{"compound": "ordered In0.5Al0.5Cl3", "space_group": "#5", "method": "rVV10", "volume [Å³/atom]": 24.7}
{"compound": "CuCrS2", "space_group": "R3m", "method": "PBEsol", "volume [Å³/atom]": 15.7, "measured": "volume 16.35 Å³/atom (diffraction)"}
{"compound": "Ba4CuAu2", "space_group": "C2/m", "method": "PET-OMat-S (machine-learned potential)", "volume [Å³/atom]": 40.7}
{"compound": "Zn2Mg2S3Se", "space_group": "Pmm2", "method": "PBEsol", "volume [Å³/atom]": 21.6}
{"compound": "CoIr3La18Ni2", "space_group": "#2", "method": "r2SCAN", "volume [Å³/atom]": 34.6}
{"compound": "AuAg5", "space_group": "P4/mmm", "method": "PET-MAD-S 1.6 (machine-learned potential)", "volume [Å³/atom]": 17.5}
{"compound": "F3FeNa", "space_group": "#62", "method": "PBEsol", "volume [Å³/atom]": 12.0, "measured": "F3FeNa (Cmcm): volume 11.95 Å³/atom (300 K, diffraction)"}
{"compound": "MgZn2HgSTe3", "space_group": "Amm2", "method": "PBEsol+D3", "volume [Å³/atom]": 28.1}
{"compound": "RbS4TlY2", "space_group": "#187", "method": "HSE06", "volume [Å³/atom]": 26.8}
{"compound": "As4BiGa8P2Sb", "space_group": "#121", "method": "PET-MAD-S 1.6 (machine-learned potential)", "volume [Å³/atom]": 23.9}
{"compound": "Ti12Hf3In", "space_group": "Imm2", "method": "PET-OMat-S (machine-learned potential)", "volume [Å³/atom]": 18.6}
{"compound": "Br5InTl4", "space_group": "#87", "method": "PBEsol", "volume [Å³/atom]": 35.1}
{"compound": "AlHO5Te", "space_group": "#15", "method": "PBEsol", "volume [Å³/atom]": 11.6}
{"compound": "rock-salt CsCl", "space_group": "Fm-3m", "method": "r2SCAN", "volume [Å³/atom]": 43.1, "measured": "volume 43.24 Å³/atom (diffraction)"}
{"compound": "Ag3Sn", "space_group": "#194", "method": "r2SCAN", "volume [Å³/atom]": 18.9, "measured": "Ag3Sn (Pmmn): volume 18.49 Å³/atom (diffraction)"}
{"compound": "Ag2CaSe2", "space_group": "#164", "method": "PET-OMat-S (machine-learned potential)", "volume [Å³/atom]": 23.6}
{"compound": "Na4O5U", "space_group": "#87", "method": "PBEsol", "volume [Å³/atom]": 13.1}
{"compound": "Cu2Ni4Pd", "space_group": "#8", "method": "r2SCAN", "volume [Å³/atom]": 11.5}
{"compound": "AsO8VY2", "space_group": "#119", "method": "MS2", "volume [Å³/atom]": 13.3}
{"compound": "C16N8H48Br3Cl", "space_group": "#1", "method": "PBEsol", "volume [Å³/atom]": 9.0}
{"compound": "Ir2RhCo3", "space_group": "P3m1", "method": "MACE-MPA-0 (machine-learned potential)", "volume [Å³/atom]": 13.0}
{"compound": "BaCa4Pb3Te8", "space_group": "#139", "method": "PET-OMat-S (machine-learned potential)", "volume [Å³/atom]": 35.4}
{"compound": "Sr4Ag6AlGaSn8", "space_group": "I-42m", "method": "PBEsol", "volume [Å³/atom]": 24.6}
{"compound": "Sc3SeTe", "space_group": "#11", "method": "r2SCAN", "volume [Å³/atom]": 22.7}
{"compound": "CaZrV2O8", "space_group": "I-4m2", "method": "PBEsol", "volume [Å³/atom]": 12.5}
{"compound": "Li2MgCdAs2", "space_group": "P-4m2", "method": "r2SCAN", "volume [Å³/atom]": 20.1}
{"compound": "CaSbO4", "space_group": "P-1", "method": "r2SCAN", "volume [Å³/atom]": 14.2}
{"compound": "AgGaSTe", "space_group": "I212121", "method": "r2SCAN", "volume [Å³/atom]": 25.7}
{"compound": "CoIr2W", "space_group": "#40", "method": "r2SCAN", "remark": "doubtful", "volume [Å³/atom]": 13.7}
{"compound": "Ag2AlGaMg12", "space_group": "#65", "method": "PBEsol", "volume [Å³/atom]": 20.5}
{"compound": "Au5Pd3Rh", "space_group": "#44", "method": "r2SCAN", "volume [Å³/atom]": 16.2}
{"compound": "K2NiF6", "space_group": "Fm-3m", "method": "LDA", "volume [Å³/atom]": 12.9}